First-principles data

rhombohedral Ge4STe3 (#166) / PET-OMAD-S (machine-learned potential) / mean atomic volume 23.9 Å3/atom
Nb2CrMn (Fm-3m), +2% uniaxial strain along [001] / SCAN+rVV10 / mean atomic volume 14.4 Å3/atom
W2AlSi3 (P4mm) / LDA / mean atomic volume 13.6 Å3/atom
hcp Cd (#194) / LDA / mean atomic volume 20.1 Å3/atom; vs observed: volume = 21.59 Å³/atom (diffraction)